DFT results

When tetragonal CuAgCl₂ (space group P4/mmm, #123) is calculated with PET-MAD-S 1.6 (machine-learned potential), the lowest optical phonon frequency at Γ (imaginary shown as negative) is -105.9 cm^-1.
When Sc2GeSb2Se7 (space group P-3m1) (-0.75% biaxial strain in the (0001) plane) is calculated with rev-vdW-DF2, the volume per atom is 25.1 Å³ per atom.
When orthorhombic PtPdSi₂ (space group Pmc2₁, #26) (+2.4% biaxial strain parallel to (010)) is calculated with DFT-PBE, the density of states N(E) averaged over approximately E_F ± 0.2 eV is 0.253 states/eV per atom, the energy relative to the unstrained structure is 11.77 meV per atom and the average in-plane stress (tensile positive) is 4.981 GPa.
When O3-LiCoO₂ (-1.5% biaxial strain parallel to (112̄0)) is calculated with GLLB-SC, the theoretical E_g^dir is 2.592 eV.
We ran DFT-PBEsol on orthorhombic Mn₂Zn₂N (space group Cmmm, #65) (remark: not the ground state) and found that its volume per atom is 11.2 Å³ per atom.
We ran DFT-PBEsol on cubic CrFeCoCd (space group F4̄3m, #216) and found that its theoretical band gap E_g is 0.00 eV.
When hexagonal TiGe (space group P6₃/mmc, #194) is calculated with DFT (LDA), the volume per atom is 20.3 Å³ per atom.
We ran DFT-PBE on orthorhombic ordered Ba₀.₅Sr₀.₅ZrO₃ (space group Amm2, #38) (starting from the Amm2 structure) (remark: without LO-TO splitting) and found that its top zone-centre optical mode is 725 cm^-1.
When tetragonal SiO₂ (space group I4/mmm, #139) is calculated with PBE+D3 (remark: doubtful: it includes the strain energy of another functional's geometry), the E_f is -2.85 eV per atom. When SiO2 (α-quartz, P3121) is measured, the formation enthalpy is -217 kcal/mol (298 K).
When tetragonal RuNiAl₂ (space group P4/mmm, #123) is calculated with DFT-PBEsol, the volume per atom is 12.5 Å³ per atom.
When zinc-blende GaP (space group F-43m) is calculated with DFT-PBEsol, the volume per atom is 20.1 Å³ per atom. Experiment gives it a volume of 20.24 Å³/atom (diffraction).
We ran SevenNet-l3i5 (machine-learned potential) on tetragonal Cs₂CuCl₄ (space group I4/mmm, #139) and found that its volume per atom is 31.0 Å³ per atom. Measurements on Cs2CuCl4 (Pnma) find a volume of 32.86 Å³/atom (diffraction).
We ran DFT-PBEsol on cubic Na₂PtH₆ (space group Fm3̄m, #225) and found that its lowest optical phonon frequency at Γ (imaginary shown as negative) is 136.0 cm^-1, its average high-frequency dielectric constant is 3.426, its mean long-wavelength refractive index is 1.851 and its birefringence (n_e − n_o) is 0.000.
We ran SevenNet-l3i5 (machine-learned potential) on monoclinic MnZn₂O₃ (space group Cm, #8) and found that its bulk modulus B_0 is 107 GPa.
We ran DFT (LDA) on In2TeSe (space group P4/mmm) (at 3 GPa) and found that its volume per atom is 23.5 Å³ per atom.
We ran PBE+D3(BJ) on SnGeSi2O8 (space group C2) (-0.8% uniaxial strain along [100]) and found that its direction-averaged hole mass m_h (harmonic mean) is 2.775 m_0.
When HfWN2 (space group P-6m2) is calculated with LAK (remark: doubtful: it includes the strain energy of another functional's geometry), the E_f is -0.75 eV per atom.
When In6As5N (space group P31m) (+2.4% biaxial strain in the (0001) plane) is calculated with GFN1-xTB (tight binding), the energy relative to the unstrained structure is 8.105 meV per atom and the average in-plane stress (tensile positive) is 2.098 GPa.
When GaNbCS (space group R3m) is calculated with PET-OMat-S (machine-learned potential), the E_f is -0.19 eV per atom.
We ran DFT-r2SCAN on rhombohedral Sc₂MgO₄ (space group R3m, #160) and found that its average electron effective mass is 0.80 m_0.
We ran DFT-r2SCAN on rhombohedral LaLuCO (space group R3m, #160) (under uniaxial strain of +3% in the [0001] direction, other dimensions fixed) and found that its theoretical E_g^dir is 0.611 eV.
We ran WC on B1 ZrN and found that its density of states N(E) averaged over approximately E_F ± 0.2 eV is 0.324 states/eV per atom and its mean magnitude of the group velocity on the Fermi surface is 10.42 10⁵ m/s.
When ZrTe5 (space group Cmcm) (+2% uniaxial strain along [100]) is calculated with PET-OMat-S+D3(BJ) (machine-learned potential), the volume per atom is 32.4 Å³ per atom.
When WS2 (space group P63/mmc) (+1.5% uniaxial strain along [1-100], other dimensions held) is calculated with GFN1-xTB (tight binding), the average electron effective mass is 0.57 m_0.